* BeGeAsP (Pm): AM05 calculated electronic band gap 0.00 eV
* Sc3GaO6 (No. 146): DFT (LDA) calculated electronic band gap 4.23 eV
* Pb4SnTe4S (C2/m): DFT-PBEsol calculated electronic band gap 0.26 eV
* Sc2GaN3, (10-10) slab, around 8 Å thick, {211} surface in the parent cubic setting, substitutional Y on the outermost Sc sites: DFT-PBEsol calculated electronic band gap 0.94 eV
* MgZn2O3 (No. 71): HSE06@PBE calculated electronic band gap 3.57 eV; vs lab value: MgZn2O3 (alloy, P63mc): band gap = 3.99 eV (film, optical transmission)
* ordered Ta0.6Nb0.4Si (No. 71): optB88-vdW calculated electronic band gap 0.00 eV
* InAlP2 (R3m), (11-20) surface, 8.0 Å film: DFT (LDA) calculated electronic band gap 1.27 eV; vs lab value: In0.5Al0.5P (zincblende random alloy, F-43m): smallest direct gap = 2.6 eV (film, low-temperature optical absorption)
* AlGa2N3 (No. 164): HSEsol calculated electronic band gap 2.68 eV; vs lab value: AlGa2N3 (alloy, P63mc): band gap = 4.09 eV (film, photoluminescence peak)
* Ga2AlAs3 (No. 156): DFT-PBE calculated electronic band gap 0.52 eV
* BiSbSeTe2 (No. 160), atomically thin sheet, 3 monolayers: DFT-HSE06 calculated electronic band gap 0.29 eV
* wurtzite GaN (No. 186), (10-10) face, 11.2 Å slab: revPBE calculated electronic band gap 1.58 eV; vs lab value: bulk GaN (hexagonal, P63mc): band gap = 3.4 eV
* BiSbS2I2 (No. 31), atomically thin sheet, 2 monolayers: DFT-HSE06 calculated electronic band gap 2.27 eV